DFT results

Nb3Ta4ZrN8 in P3m1, #156
functional: DFT (PBEsol)
shear modulus (Hill average): 206.7 GPa
Young's modulus (Hill average): 515.9 GPa
elastic constant C11: 620.0 GPa
elastic constant C12: 226.9 GPa
elastic constant C13: 179.2 GPa
elastic constant C33: 655.7 GPa

ordered Zr2Ge0.5Si0.5 in P4/mcc, #124
functional: PET-OMat-S (machine-learned potential)
shear modulus (Hill average): 86.92 GPa
Young's modulus (Hill average): 210.5 GPa
elastic constant C11: 220.3 GPa
elastic constant C12: 65.37 GPa
elastic constant C13: 72.05 GPa
elastic constant C33: 232.3 GPa

Cd2Zn2Ca4As3P in Pm, #6
functional: MACE-MPA-0 (machine-learned potential)
shear modulus (Hill average): 19.93 GPa
Young's modulus (Hill average): 52.23 GPa
highest zone-centre vibration of the computed cell: 218.1 cm⁻¹
energy of mixing from Ca2ZnCdP2 and Ca2ZnCdAs2 in the P2/m structure: 4.832 meV/atom
Poisson's ratio (Hill average): 0.310
longitudinal speed of sound in a polycrystal: 4.080 km/s

Ga5Co2Hf in I4/mmm, #139
functional: MACE-MPA-0 (machine-learned potential)
shear modulus (Hill average): 58.49 GPa
Young's modulus (Hill average): 151.4 GPa
elastic constant C11: 194.5 GPa
elastic constant C12: 70.10 GPa
elastic constant C13: 95.23 GPa
elastic constant C33: 193.8 GPa

Co2ZrP2 in P-3m1, #164
functional: SevenNet-l3i5 (machine-learned potential)
shear modulus (Hill average): 57.14 GPa
Young's modulus (Hill average): 154.3 GPa
elastic constant C11: 229.1 GPa
elastic constant C12: 124.3 GPa
elastic constant C13: 132.9 GPa
elastic constant C33: 333.5 GPa

yttrium orthoaluminate in Pmc21, #26
functional: DFT (PBEsol)
shear modulus (Hill average): 79.84 GPa
Young's modulus (Hill average): 201.1 GPa
Poisson's ratio (Hill average): 0.259
longitudinal speed of sound in a polycrystal: 6.999 km/s
transverse speed of sound in a polycrystal: 3.989 km/s
observed: YAlO3 (Pnma): longitudinal speed of sound = 8.13 km/s (at room temperature, from the elastic moduli and density); YAlO3 (perovskite structure, Pnma): transverse speed of sound = 4.57 km/s (polycrystal)

Al2Sc4As5Se in P1, #1
functional: MACE-MPA-0 (machine-learned potential)
shear modulus (Hill average): 42.67 GPa
Young's modulus (Hill average): 106.9 GPa
highest zone-centre vibration of the computed cell: 250.5 cm⁻¹
energy of mixing from Sc6As5Se and Al6As5Se in the C2/m structure: 81.36 meV/atom
Poisson's ratio (Hill average): 0.253
longitudinal speed of sound in a polycrystal: 5.226 km/s

Ga4NP2Sb in P3m1, #156
functional: MACE-MPA-0 (machine-learned potential)
shear modulus (Hill average): 22.29 GPa
Young's modulus (Hill average): 59.52 GPa
elastic constant C11: 75.59 GPa
elastic constant C12: 42.50 GPa
elastic constant C13: 48.11 GPa
elastic constant C33: 133.9 GPa

Cu2LaP2 in I4/mmm, #139
functional: PET-MAD-S 1.6 (machine-learned potential)
shear modulus (Hill average): 43.41 GPa
Young's modulus (Hill average): 111.8 GPa
elastic constant C11: 200.3 GPa
elastic constant C12: 42.04 GPa
elastic constant C13: 63.14 GPa
elastic constant C33: 93.90 GPa

IrMnBaAs2 in I-4m2, #119
functional: SevenNet-0 (machine-learned potential)
remark: not the ground state
shear modulus (Hill average): 20.91 GPa
Young's modulus (Hill average): 55.65 GPa
elastic constant C11: 100.1 GPa
elastic constant C12: 43.21 GPa
elastic constant C13: 38.17 GPa
elastic constant C33: 65.71 GPa

SnMg4Sb in P4/mmm, #123
functional: PET-OMat-S (machine-learned potential)
shear modulus (Hill average): 2.56 GPa
Young's modulus (Hill average): 7.51 GPa
elastic constant C11: 41.24 GPa
elastic constant C12: 37.70 GPa
elastic constant C13: 34.34 GPa
elastic constant C33: 41.26 GPa

W4CoCuAl10 in P4/mmm
functional: PET-OMat-S (machine-learned potential)
shear modulus (Hill average): 92.93 GPa
Young's modulus (Hill average): 230.9 GPa
elastic constant C11: 243.9 GPa
elastic constant C12: 126.9 GPa
elastic constant C13: 82.83 GPa
elastic constant C33: 272.9 GPa

Ni2FeMn in R3m, #160
functional: SevenNet-l3i5 (machine-learned potential)
shear modulus (Hill average): 91.93 GPa
Young's modulus (Hill average): 252.5 GPa
elastic constant C11: 464.1 GPa
elastic constant C12: 253.8 GPa
elastic constant C13: 242.3 GPa
elastic constant C33: 595.8 GPa

Zn4CdSSe4 in I-4m2, #119
functional: Stillinger-Weber (force field)
shear modulus (Hill average): 30.76 GPa
Young's modulus (Hill average): 80.06 GPa
elastic constant C11: 109.7 GPa
elastic constant C12: 40.28 GPa
elastic constant C13: 51.05 GPa
elastic constant C33: 100.7 GPa

BeSnCdSe3 in P21/m, #11
functional: PET-OMat-S (machine-learned potential)
shear modulus (Hill average): 12.88 GPa
Young's modulus (Hill average): 33.01 GPa
highest zone-centre vibration of the computed cell: 511.3 cm⁻¹
Poisson's ratio (Hill average): 0.282
longitudinal speed of sound in a polycrystal: 2.898 km/s
transverse speed of sound in a polycrystal: 1.598 km/s

fluorite-type radium fluoride
functional: HSE06 hybrid DFT
shear modulus (Hill average): 22.57 GPa
Young's modulus (Hill average): 59.23 GPa
elastic constant C11: 81.57 GPa
elastic constant C12: 37.97 GPa
elastic constant C44: 23.10 GPa
Poisson's ratio (Hill average): 0.312

BiGaTeO6 in P312
functional: SevenNet-l3i5 (machine-learned potential)
shear modulus (Hill average): 56.63 GPa
Young's modulus (Hill average): 147.9 GPa
elastic constant C11: 236.0 GPa
elastic constant C12: 113.1 GPa
elastic constant C13: 81.33 GPa
elastic constant C33: 155.6 GPa

SnPb3O6 in R-3, #148
functional: MACE-MPA-0 (machine-learned potential)
shear modulus (Hill average): 48.92 GPa
Young's modulus (Hill average): 124.9 GPa
elastic constant C11: 180.2 GPa
elastic constant C12: 83.43 GPa
elastic constant C13: 46.28 GPa
elastic constant C33: 143.0 GPa

Ti9InGa2N3 in P-3m1
functional: SevenNet-0 (machine-learned potential)
shear modulus (Hill average): 62.95 GPa
Young's modulus (Hill average): 165.3 GPa
highest zone-centre vibration of the computed cell: 455.0 cm⁻¹
Poisson's ratio (Hill average): 0.313
longitudinal speed of sound in a polycrystal: 6.389 km/s
transverse speed of sound in a polycrystal: 3.331 km/s

Cu4CoSi2S7 in C2
functional: r2SCAN meta-GGA
remark: not the ground state
shear modulus (Hill average): 39.50 GPa
Young's modulus (Hill average): 103.2 GPa
largest spin moment on one atom: 2.308 μB
Poisson's ratio (Hill average): 0.307
longitudinal speed of sound in a polycrystal: 5.931 km/s
transverse speed of sound in a polycrystal: 3.131 km/s

V2CuF12 in P-1, #2
functional: rVV10
shear modulus (Hill average): 12.90 GPa
Young's modulus (Hill average): 32.27 GPa
largest spin moment on one atom: 0.729 μB
Poisson's ratio (Hill average): 0.251

Hg2Cd3Se2Te3 in Cm, #8
functional: DFT (PBEsol)
shear modulus (Hill average): 14.14 GPa
Young's modulus (Hill average): 38.38 GPa
Poisson's ratio (Hill average): 0.357
longitudinal speed of sound in a polycrystal: 3.091 km/s
transverse speed of sound in a polycrystal: 1.456 km/s
elastic Debye temperature: 153.9 K

NiPd2Sc3 in P-3m1, #164
functional: SevenNet-0 (machine-learned potential)
shear modulus (Hill average): 14.19 GPa
Young's modulus (Hill average): 40.88 GPa
elastic constant C11: 139.1 GPa
elastic constant C12: 106.2 GPa
elastic constant C13: 98.91 GPa
elastic constant C33: 149.6 GPa

Ag3Al2GaS6 in P31m
functional: r2SCAN meta-GGA
shear modulus (Hill average): 31.18 GPa
Young's modulus (Hill average): 82.78 GPa
energy of mixing from AgAlS2 and AgGaS2 in the P3m1 structure: 1.703 meV/atom
Poisson's ratio (Hill average): 0.327
longitudinal speed of sound in a polycrystal: 5.037 km/s
transverse speed of sound in a polycrystal: 2.552 km/s

GaAlIn2O6 in Cm, #8
functional: MACE-MPA-0+D3(BJ) (machine-learned potential)
shear modulus (Hill average): 43.40 GPa
Young's modulus (Hill average): 109.4 GPa
highest zone-centre vibration of the computed cell: 762.4 cm⁻¹
Poisson's ratio (Hill average): 0.261

SrZn2In in R3m
functional: PET-OMat-S (machine-learned potential)
shear modulus (Hill average): 20.08 GPa
Young's modulus (Hill average): 51.24 GPa
elastic constant C11: 74.80 GPa
elastic constant C12: 30.15 GPa
elastic constant C13: 21.57 GPa
elastic constant C33: 53.62 GPa

CdPb5S6 in C2/m
functional: HSE06 hybrid DFT
shear modulus (Hill average): 27.14 GPa
Young's modulus (Hill average): 69.72 GPa
energy of mixing from PbS and CdS in the Fm-3m structure: 12.39 meV/atom
Poisson's ratio (Hill average): 0.284
longitudinal speed of sound in a polycrystal: 3.526 km/s
transverse speed of sound in a polycrystal: 1.935 km/s

Y5N in R-3m, #166
functional: PET-OMAD-S (machine-learned potential)
shear modulus (Hill average): 29.03 GPa
Young's modulus (Hill average): 72.81 GPa
elastic constant C11: 107.2 GPa
elastic constant C12: 31.74 GPa
elastic constant C13: 18.01 GPa
elastic constant C33: 96.36 GPa

LaPtPdGa2 in P4/nmm
functional: PET-OMat-S (machine-learned potential)
shear modulus (Hill average): 11.95 GPa
Young's modulus (Hill average): 34.55 GPa
elastic constant C11: 140.4 GPa
elastic constant C12: 73.72 GPa
elastic constant C13: 96.89 GPa
elastic constant C33: 129.1 GPa

Nb5Mn4Ru in P4/mmm
functional: MACE-MPA-0 (machine-learned potential)
shear modulus (Hill average): 75.70 GPa
Young's modulus (Hill average): 204.2 GPa
elastic constant C11: 365.5 GPa
elastic constant C12: 155.6 GPa
elastic constant C13: 161.6 GPa
elastic constant C33: 335.6 GPa

Ca2Au3InGa4 in P-4m2
functional: PET-OMat-S (machine-learned potential)
shear modulus (Hill average): 15.37 GPa
Young's modulus (Hill average): 42.67 GPa
elastic constant C11: 73.50 GPa
elastic constant C12: 50.49 GPa
elastic constant C13: 60.93 GPa
elastic constant C33: 94.21 GPa

Bi4InAl3Rb4H4 in P3m1, #156
functional: MACE-MPA-0 (machine-learned potential)
shear modulus (Hill average): 9.10 GPa
Young's modulus (Hill average): 23.67 GPa
elastic constant C11: 39.01 GPa
elastic constant C12: 16.01 GPa
elastic constant C13: 12.80 GPa
elastic constant C33: 23.66 GPa